Formula & Symmetry & Case & lab value & Method & Result \\
\hline
C$_7$H$_8$N$_4$S & P2$_1$ & at 1 GPa & C7H8N4S (P21) at ambient pressure: volume = 10.49 Å³/atom (296 K, diffraction) & r²SCAN+D3(BJ) & average volume per atom 9.3 Å³/atom \\
ZnInGeAs$_3$ & Cm & (001) plane strained biaxially by -3% & - & DFT-PBEsol & density of states within about 0.2 eV of the Fermi energy 0.035 states/eV per atom; E$_{strained}$ − E$_{unstrained}$ 15.66 meV/atom; ⟨σ$_∥$⟩ (tension positive) -3.478 GPa \\